First-principles data

compound; symmetry; system; theory; remark; result; expt.
AlB₃N₄; Pmm2, orthorhombic; -; PBE+D3(BJ); doubtful; hole mass (harmonic mean over directions) 1.125 m_e; -
BN; P-6m2, hexagonal; +3% biaxial strain in the (0001) plane; rev-vdW-DF2; -; "lattice constant a 2.586 Å; lattice constant c 6.479 Å; density 2.197 g/cm³; mean distance to the nearest neighbour 1.493 Å; shortest distance from B to its first shell of neighbours 1.493 Å; longest distance from B to its first shell of neighbours 1.493 Å"; "unstrained BN (phase not stated): density = 2.27 g/cm³ (ceramic); unstrained BN (α-BN, graphite type, P-6m2): a = 2.504, c = 6.674 Å"
InSb; Pmmn, orthorhombic; +0.5% biaxial strain in the (100) plane; r2SCAN; -; "density of states within about 0.2 eV of the Fermi level 0.603 states/eV per atom; mean Fermi velocity 7.964 10⁵ m/s"; -
Ru₃Ir₅; Amm2, orthorhombic; +1.2% biaxial strain in the (001) plane; r2SCAN; -; "longest distance from Ir to its first shell of neighbours 2.770 Å; strain normal to the (001) plane -0.827 %"; -
PbZn₂SSe₂; P-3m1, trigonal; -; PBE; without LO-TO splitting; top optical phonon 212 cm-1; -
rhombohedral BaTiO₃; -; -1.2% biaxial strain in the (0001) plane; LDA; -; volume 12.2 Å³/atom; unstrained BaTiO3 (R3m): volume = 12.84 Å³/atom (diffraction)
Hf2GeSiO8; I-4m2; on the lattice of Hf2SnSiO8; PBE; -; computed band gap 4.12 eV; -
Cd4SeTe3; P3m1; -2% biaxial strain in the (0001) plane; PW91; doubtful: the gap is so narrow that the bands may be inverted; hole mass (harmonic mean over directions) 0.127 m_e; -
ordered Hf₀.₅Zr₀.₅O₂; P-4m2, tetragonal; +1.6% biaxial strain in the (001) plane; PBEsol; -; "lattice constant a 3.626 Å; lattice constant c 5.122 Å; density 8.227 g/cm³; mean distance to the nearest neighbour 2.082 Å; shortest distance from Zr to its first shell of neighbours 2.087 Å; longest distance from Zr to its first shell of neighbours 2.087 Å"; -
ordered LiTa₀.₅Nb₀.₅S₃; P4/m, tetragonal; -; PBEsol; -; density of states within about 0.2 eV of the Fermi level 0.197 states/eV per atom; -
W₃HfS₈; P-6m2, hexagonal; -; GFN1-xTB (tight binding); -; "shear modulus (Hill average) 28.33 GPa; Young's modulus (Hill average) 73.08 GPa; elastic constant C11 165.5 GPa; elastic constant C12 51.80 GPa; elastic constant C13 15.20 GPa"; -
α-LiAlO2; R-3m; -; LDA; -; "lowest optical phonon at the zone centre (negative if imaginary) 266.1 cm⁻¹; mean electronic relative permittivity 3.084; long-wavelength refractive index (mean over directions) 1.756; birefringence (extraordinary less ordinary index) -0.049"; LiAlO2 (orthorhombic, Pna21): refractive index = 1.604 (at 589 nm, least principal value)
ordered Sc₀.₂₅Ga₀.₅Al₀.₂₅N; P-42m, tetragonal; -; PET-MAD-S 1.6 (machine-learned potential); -; volume 11.9 Å³/atom; -
AgLiClBr; P3m1, trigonal; +2% biaxial strain in the (10-10) plane; PBE; without LO-TO splitting; top optical phonon 265 cm-1; -
MoReS3Te; P3m1; -; revPBE; -; density of states within about 0.2 eV of the Fermi level 0.360 states/eV per atom; -
Al₂GeSiO₇; Cm, monoclinic; +0.5% biaxial strain in the (001) plane; rigid-ion Morse (force field); -; volume 10.4 Å³/atom; -
HfTaSi₂O₈; C2/m, monoclinic; -1.5% biaxial strain in the (100) plane; r2SCAN+D3(BJ); -; "lattice constant a 14.78 Å; lattice constant b 2.861 Å; lattice constant c 6.822 Å; density 6.258 g/cm³; mean distance to the nearest neighbour 1.759 Å; shortest distance from Ta to its first shell of neighbours 1.953 Å"; -
SrAl₂ZrO₆; R32, rhombohedral; -; PBEsol; -; energy of formation -3.13 eV/atom; -
Zn₃Al₂Ge₃N₈; Cmm2, orthorhombic; -; SevenNet-0 (machine-learned potential); -; volume 11.7 Å³/atom; -
GaAlNP; Cm, monoclinic; -1% biaxial strain in the (010) plane; r2SCAN+D3(BJ); -; computed smallest direct gap 0.742 eV; -
Pt2Si; P-62m; -3% uniaxial strain along [1-100]; PBEsol; -; "lattice constant a 6.379 Å; lattice constant c 3.585 Å; density 16.10 g/cm³; mean distance to the nearest neighbour 2.406 Å; shortest distance from Si to its first shell of neighbours 2.354 Å; longest distance from Si to its first shell of neighbours 2.560 Å"; unstrained Pt2Si (β, Fe2P type, P-62m): a = 6.54, c = 3.606 Å, density = 16.271 g/cm³ (X-ray density)
TaNbO₅; C2/m, monoclinic; +1% uniaxial strain along [010]; PBE; -; "energy relative to the unstrained cell 2.642 meV/atom; uniaxial stress, positive in tension 6.289 GPa"; -
GaAlP2; R3m; +2.4% shear strain between [0001] and [1-100]; PBEsol; without LO-TO splitting; top optical phonon 456 cm-1; -
TlI; -; sheet; LAK; -; electron affinity 2.17 eV; -